{"compound": "Sc3HfAl8", "space_group": "P3m1", "method": "DFT (PBEsol)", "bulk modulus B [GPa]": 100}
{"compound": "LiIn₄I₅", "space_group": "R-3m", "method": "hybrid DFT (HSE06)", "mean atomic volume [Å3/atom]": 40.0}
{"compound": "PtCs₂Cl₂Br₂", "space_group": "Pmm2", "system": "-3% biaxial strain in the (001) plane, other dimensions held", "method": "HISS", "calculated lowest direct bandgap [eV]": 4.080, "strain energy [meV/atom]": 6.339, "average in-plane stress (tensile positive) [GPa]": -0.916}
{"compound": "ReNbSeTe₃", "space_group": "P3m1", "method": "rVV10", "remark": "without LO-TO splitting", "highest phonon wavenumber at q = 0 (without LO–TO splitting) [cm⁻¹]": 258}
{"compound": "YSc2InN4", "space_group": "I4/mmm", "method": "DFT (r2SCAN)", "lowest Γ-point phonon frequency excluding acoustic modes (imaginary reported as negative) [cm⁻¹]": 143.2, "Tr(κ_L)/3 at 300 K [W/m-K]": 8.242, "in-plane (⊥ c) lattice thermal conductivity at 300 K [W/m-K]": 8.671, "κ_L,c(300 K) [W/m-K]": 7.385, "κ_l,avg (300 K, no isotope scattering) [W/m-K]": 8.245}
{"compound": "zirconium ditelluride", "space_group": "R-3m", "method": "rVV10", "mean atomic volume [Å3/atom]": 32.4}
{"compound": "InN", "space_group": "F-43m", "system": "-2.4% biaxial strain in the (001) plane", "method": "PET-OMAD-S+D3(BJ) (machine-learned potential)", "Tr(κ_L)/3 at 300 K [W/m-K]": 96.63, "in-plane (⊥ c) lattice thermal conductivity at 300 K [W/m-K]": 93.54, "κ_L,c(300 K) [W/m-K]": 102.8, "κ_l,avg (300 K, no isotope scattering) [W/m-K]": 97.45, "lab value": "unstrained InN (P63mc): thermal conductivity = 120 W/(m K) (295 K); unstrained InN (wurtzite, P63mc): thermal conductivity = 1 W/(cm K), or 100 W/(m K) (300 K)"}
{"compound": "Na₄H₂O₂BrCl", "space_group": "Pm", "system": "-3% uniaxial strain along [010]", "method": "hybrid DFT (HSE06)", "a-axis lattice constant [angstrom]": 6.303, "unit cell dimension b [angstrom]": 3.588, "unit-cell edge length c [angstrom]": 7.468, "volumetric mass density [g/cm³]": 2.488, "avg. NN distance r_NN [angstrom]": 1.870, "distance from oxygen to the closest atom in its first coordination shell [angstrom]": 0.961}
{"compound": "K3Ag3P2", "space_group": "R-3m", "method": "LDA (VWN)", "calculated lowest direct bandgap [eV]": 1.118}
{"compound": "SnGeAs2", "space_group": "I-42d", "method": "PET-MAD-S 1.6 (machine-learned potential)", "remark": "doubtful: it relaxed to a cell whose proportions differ from the given one's by over 8%", "elastic constant C11 [GPa]": 83.62, "elastic constant C12 [GPa]": 62.43, "elastic constant C13 [GPa]": 32.12, "elastic constant C33 [GPa]": 29.05, "elastic constant C44 [GPa]": 12.36}
{"compound": "BeCdSeTe", "space_group": "Pmm2", "method": "r2SCAN+D3(BJ)-ATM", "mean atomic volume [Å3/atom]": 25.1}
{"compound": "LuNaO₂", "space_group": "P6₃/mmc", "system": "at 6 GPa", "method": "DFT (PBEsol)", "lowest Γ-point phonon frequency excluding acoustic modes (imaginary reported as negative) [cm⁻¹]": 41.27, "average ε_∞": 3.771, "directionally averaged long-wavelength refractive index": 1.942, "extraordinary minus ordinary refractive index": -0.267}
{"compound": "Mg2LaZn4", "space_group": "I4/mmm", "method": "DFT (r2SCAN)", "ΔE_f [eV/atom]": -0.25}
{"compound": "B2PAs", "space_group": "P-4m2", "system": "-0.75% biaxial strain in the (100) plane", "method": "PET-OMat-S (machine-learned potential)", "strain energy [meV/atom]": 1.624, "average in-plane stress (tensile positive) [GPa]": -2.738}
{"compound": "BiIr₂Ti₂Sb", "space_group": "P-4m2", "method": "SCAN+rVV10", "calculated lowest direct bandgap [eV]": 1.109}
{"compound": "ordered AlP₀.₈As₀.₂", "space_group": "R3m", "method": "DFT (PBEsol)", "remark": "without LO-TO splitting", "highest phonon wavenumber at q = 0 (without LO–TO splitting) [cm⁻¹]": 465}
{"compound": "Ru₂SrSi₂", "space_group": "I4/mmm", "method": "DFT-LDA", "mean atomic volume [Å3/atom]": 17.3}
{"compound": "RuLaBa₂O₆", "space_group": "R-3", "system": "-0.75% biaxial strain in the (0001) plane", "method": "DFT (PBEsol)", "remark": "not the ground state", "largest atomic spin magnetic moment [μ_B]": 1.663, "strain energy [meV/atom]": 0.970, "average in-plane stress (tensile positive) [GPa]": -1.329, "lab value": "unstrained RuLaBa2O6 (P-1): ordered moment = 1.96 μB (powder, for Ru, neutron diffraction)"}
{"compound": "ordered SnS₁.₅Te₀.₅", "space_group": "P-3m1", "system": "+0.5% biaxial strain in the (0001) plane", "method": "HSE06+D3(BJ)", "calculated lowest direct bandgap [eV]": 1.274, "strain energy [meV/atom]": 0.528, "average in-plane stress (tensile positive) [GPa]": 0.696}
{"compound": "TiAuAgCs₂S₄", "space_group": "C222", "system": "at 1.5 GPa", "method": "DFT (r2SCAN)", "lowest Γ-point phonon frequency excluding acoustic modes (imaginary reported as negative) [cm⁻¹]": 29.26, "average ε_∞": 5.155, "directionally averaged long-wavelength refractive index": 2.271}
{"compound": "ordered Cd₀.₇₅Zn₀.₂₅S₀.₇₅Te₀.₂₅", "space_group": "P3m1", "method": "Stillinger-Weber (force field)", "lowest Γ-point phonon frequency excluding acoustic modes (imaginary reported as negative) [cm⁻¹]": 47.67}
{"compound": "Nb₅Ti", "space_group": "Cmmm", "system": "at 2.5 GPa", "method": "DFT (r2SCAN)", "lowest Γ-point phonon frequency excluding acoustic modes (imaginary reported as negative) [cm⁻¹]": 92.36}
{"compound": "Ti₆C", "space_group": "P-31m", "system": "on the lattice of Ti6N", "method": "r2SCAN+rVV10", "DOS within ~0.2 eV of E_F [states/eV per atom]": 0.724}
{"compound": "Nb₃B₄", "space_group": "Immm", "system": "-2.4% biaxial strain in the (100) plane", "method": "optB88-vdW", "mean atomic volume [Å3/atom]": 10.2, "lab value": "unstrained Nb3B4 (Immm): volume = 10.97 Å³/atom (diffraction)"}